DFT results

| Formula | Symmetry | Case | Functional | Remark | Result | experiment |
|---|---|---|---|---|---|---|
| Ir3Ru13 | P4/mmm, no. 123 | lattice parameters set to Fe13Ir3 values | DFT (r2SCAN) | - | electronic density of states near the Fermi level (within about 0.4 eV) 1.499 states/eV per atom | - |
| Pb7CdBa2 | P-4m2, no. 115 | lattice parameters set to Ba2CdIn7 values | DFT (PBEsol) | - | computed electronic band gap 0.00 eV | - |
| C6H8N10O10 | P-1, no. 2 | biaxially strained by +0.8% in the (010) plane | HSE06+D3 | - | cell length a 6.752 angstrom; unit-cell edge length b 6.714 angstrom; lattice constant c 8.242 angstrom; mass per unit volume 1.821 g/cm^3; average nearest-neighbour interatomic distance 1.203 angstrom; minimum first-shell distance around H 1.021 angstrom | C6H8N10O10 (P-1): a = 6.713, b = 6.77, c = 8.138 Å (173 K, X-ray diffraction, on the paper's own axes) |
| Pb2SeTe | Fd-3m | - | DFT (PBEsol) | - | E − E(Imma ordering) -14.06 meV per atom | - |
| CdAgCr4Se8 | F-43m, no. 216 | - | hybrid DFT (HSE06) | - | net magnetization 0.80 Bohr magnetons per atom | - |
| Ag4Mg5Tl | P4/mmm | +4.5% biaxial strain in the (001) plane | PET-OMat-S (machine-learned potential) | - | strain energy 15.29 meV per atom; mean biaxial stress (tension positive) 2.677 GPa | - |
| Zn6Hg2S7Se | P3m1, no. 156 | - | MACE-MPA-0 (machine-learned potential) | without LO-TO splitting | highest optical phonon frequency at Γ 310 1/cm | - |
| NaH3NBr | P21, no. 4 | - | HSE06+BSE | - | Eb^exc of the direct-exciton ground state 1.265 eV; E_opt (first bright exciton) 4.094 eV; refractive index n at 589 nm with electron-hole interaction 1.736 | - |
| MoK3Te4 | I-43m, no. 217 | - | DFT (PBEsol) | - | V/N 36.4 Å³/atom | - |
| NiCoFe2Ge8 | Immm, no. 71 | - | DFT (r2SCAN) | - | V/N 16.7 Å³/atom | - |
| fluorite-type Sn2Pt | - | under +2.25% shear between [110] and [001] | DFT (PBEsol) | - | electronic density of states near the Fermi level (within about 0.2 eV) 0.349 states/eV per atom; mean Fermi speed 8.700 10⁵ m/s; strain energy 1.086 meV per atom; shear component of the stress tensor 0.669 GPa | - |
| Ag2O3 | Fdd2, no. 43 | biaxially strained by -1% in the (100) plane | DFT (PBEsol) | - | average electron effective mass 0.91 m0 | - |
| Fe5Si7 | I4mm | -3% biaxial strain in the (001) plane | SevenNet-l3i5 (machine-learned potential) | - | V/N 12.4 Å³/atom | - |
| Sc6AsN5 | P31m, no. 157 | biaxially strained by -0.5% in the (0001) plane | hybrid DFT (HSE06) | - | strain perpendicular to the (0001) plane 0.728 % | - |
| HfMnCoSn | F-43m | on the lattice of TiMnCoSn | WC | - | electronic density of states near the Fermi level (within about 0.2 eV) 0.229 states/eV per atom; mean Fermi speed 1.685 10⁵ m/s; largest local spin magnetic moment μ_spin 0.000 μB | - |
| CuBa2O3 | Immm, no. 71 | -2.4% uniaxial deformation along [010] | PBEsol+DMFT | - | largest long-lived d-shell local moment in the paramagnetic state 0.055 μB; maximum equal-time d-shell moment 0.693 μB; mass enhancement m*/m 1.221 | - |